Computed values

| crystal | symmetry | system | method | remark | result | experiment |
|---|---|---|---|---|---|---|
| TaNb2WP4 | Pmm2 | - | OFR2 | - | electronic density of states near the Fermi level (within about 0.2 eV) 0.408 states/eV per atom | - |
| intermetallic CdIr2Sn2 | P-3m1 | (0001) plane strained biaxially by +2% | r2SCAN | doubtful | E_strain 9.580 meV per atom | - |
| rubidium sodium magnesium oxide (RbNaMgO2) | C2/c | - | r2SCAN | - | low-frequency dielectric constant 10.5 | - |
| ilmenite-type nickel titanium trioxide | - | +4.5% [1-100] uniaxial strain | HSE06 | not the ground state | lowest q = 0 optical phonon frequency ν_opt (minus sign if imaginary) 179.7 cm^-1 | - |
| intermetallic TaPd | P4/nmm | - | BLYP | without LO-TO splitting | top zone-centre optical mode 171 cm^-1 | - |
| FrKCl2 | R-3m | - | PBEsol | - | bulk modulus 16 GPa | - |
| strontium tin niobium oxide (SrSnNb2O8) | C2/m | - | SevenNet-0 (machine-learned potential) | - | Voigt–Reuss–Hill shear modulus 24.99 GPa; E_VRH 64.37 GPa; Poisson's ratio from the Hill-averaged bulk and shear moduli 0.288; longitudinal sound velocity v_l (polycrystalline) 4.496 km/s; transverse sound velocity v_t of the polycrystalline aggregate 2.453 km/s; elastic Debye temperature θ_D 314.7 K | - |
| trilithium niobate | I4/mmm | pressurized to 3 GPa | GW (G0W0@PBEsol) | - | calculated band-gap energy 2.81 eV | - |
| HgZn4S2Se3 | R3m | - | r2SCAN | - | hole eff. mass (directional harmonic avg.) 0.336 m_e | - |
| ordered CaAs0.25P2.75 | P1 | - | HSE06 | without LO-TO splitting | top zone-centre optical mode 488 cm^-1 | - |
| indium gallium aluminum phosphide (In2GaAlP4) | P3m1 | - | PBEsol | - | calculated E_g (direct) 0.702 eV | - |
| intermetallic Pt2CuGa | I4/mmm | - | HSE12s | - | electronic density of states near the Fermi level (within about 0.2 eV) 0.195 states/eV per atom; mean carrier speed at the Fermi energy 12.50 10⁵ m/s | - |
| intermetallic NbRu7 | Fmm2 | - | LDA | - | electronic density of states near the Fermi level (within about 0.2 eV) 0.874 states/eV per atom | - |
| magnesium niobium oxide (Mg3Nb2O8) | R-3m | - | r2SCAN | - | low-frequency dielectric constant 8.4 | - |
| intermetallic NbV2 | Fd-3m | - | r2SCAN | - | electronic density of states near the Fermi level (within about 0.4 eV) 1.313 states/eV per atom | - |
| magnesium molybdenum oxide (Mg2MoO5) | Cmcm | - | r2SCAN+D3(BJ)-ATM | - | calculated band-gap energy 2.07 eV | - |
| CdAgPt2In2 | P-4m2 | - | PBEsol | without LO-TO splitting | top zone-centre optical mode 168 cm^-1 | - |
| NbTa7 | P4/mmm | - | HSE06 | - | calculated band-gap energy 0.00 eV | - |
| intermetallic SrAg5 | F-43m | pressurized to 1 GPa | r2SCAN | - | lowest q = 0 optical phonon frequency ν_opt (minus sign if imaginary) 51.61 cm^-1 | - |
| intermetallic La6FeRuBi2 | R3m | - | HSE06 | - | volume per atom 30.7 Å^3/atom | - |
| barium niobium oxide (Ba2Nb2O7) | C2/m | +3% [010] uniaxial strain | r2SCAN+D3(BJ) | - | low-frequency dielectric constant 8.0 | - |
| TiPtGe | P63/mmc | - | PET-OMAD-S (machine-learned potential) | - | E_f -0.79 eV/atom | - |
| copper(II) metavanadate | P-1 | - | r2SCAN | - | lowest q = 0 optical phonon frequency ν_opt (minus sign if imaginary) 103.9 cm^-1 | - |
| Sr3BPO3 | P6_3/mmc | - | PBEsol+D3(BJ) | - | volume per atom 18.1 Å^3/atom | volume = 19.02 Å³/atom (diffraction) |